Computed values

Formula, Space group, System, experimental value, Method, Remark, Static dielectric constant ε0
KLuSe2, P-3m1, -, -, DFT (r2SCAN), -, 11
Sr2AuBiO6, No. 12, +1.6% biaxial strain parallel to (010), -, DFT-PBEsol, -, 17
NaTlS3, No. 8, -, -, DFT-PBEsol, doubtful, 18
Na2HOCl, P21/m, -, -, DFT (r2SCAN), -, 6
moganite (SiO2), -, +1% biaxial strain parallel to (010), "unstrained SiO2 (amorphous, vitreous silica): static permittivity 4", DFT (r2SCAN), -, 4
NaHS, No. 87, -2.4% biaxial strain parallel to (001), -, DFT-PBEsol, -, 10
Rb4KH5, R-3m, -, -, DFT (r2SCAN), -, 7
MgSnP2O8, No. 12, -1.5% biaxial strain parallel to (100), -, DFT (r2SCAN), -, 7
CaYAgTe3, Cmcm, -, -, DFT (r2SCAN), doubtful, 20
Be4SO3, No. 38, -2% biaxial strain parallel to (001), -, DFT-PBEsol, -, 9
GaSiO3, No. 162, under +0.75% shear between [0001] and [11-20], -, r2SCAN+D4, -, 8
CO2, No. 119, -, "CO2 (Pa-3): static permittivity 2.12 (polycrystal, 96% dense, time-domain reflectometry)", DFT (r2SCAN), -, 6
Hf2GeTiO8, No. 35, -, -, r2SCAN+D3(BJ)-ATM, -, 43
KBr, No. 63, -, "KBr (Fm-3m): static permittivity 4.78 (298 K, at 2 MHz)", DFT-PBEsol, -, 4
RbLiZnS2, No. 15, +1.5% biaxial strain parallel to (100), -, DFT (r2SCAN), -, 9
Cs2CaCd2Te4, No. 12, -, -, DFT (r2SCAN), -, 11
MgZn7O8, P3m1, -3% biaxial strain in the (0001) plane, -, DFT-PBEsol, doubtful, 9
BaPdO3, P63mc, -2.4% uniaxial strain along [11-20], -, DFT-PBEsol, -, 15
FrCsAgScCl6, No. 216, -, -, DFT (r2SCAN), -, 9
CsK2ScP2O8, No. 164, +2.4% uniaxial strain parallel to [11-20], -, DFT (r2SCAN), -, 10
PbSn2ZnS4, No. 8, +3% biaxial strain parallel to (100), -, DFT-PBEsol, doubtful, 34
ordered Mg0.5Hg0.5GeP2, No. 82, -, -, DFT-PBEsol, doubtful, 15
ordered Ga0.5Al0.5BP2, No. 38, -, -, DFT-PBEsol, doubtful, 12
Mg2ZnSSe2, No. 44, -, -, DFT-PBEsol, -, 8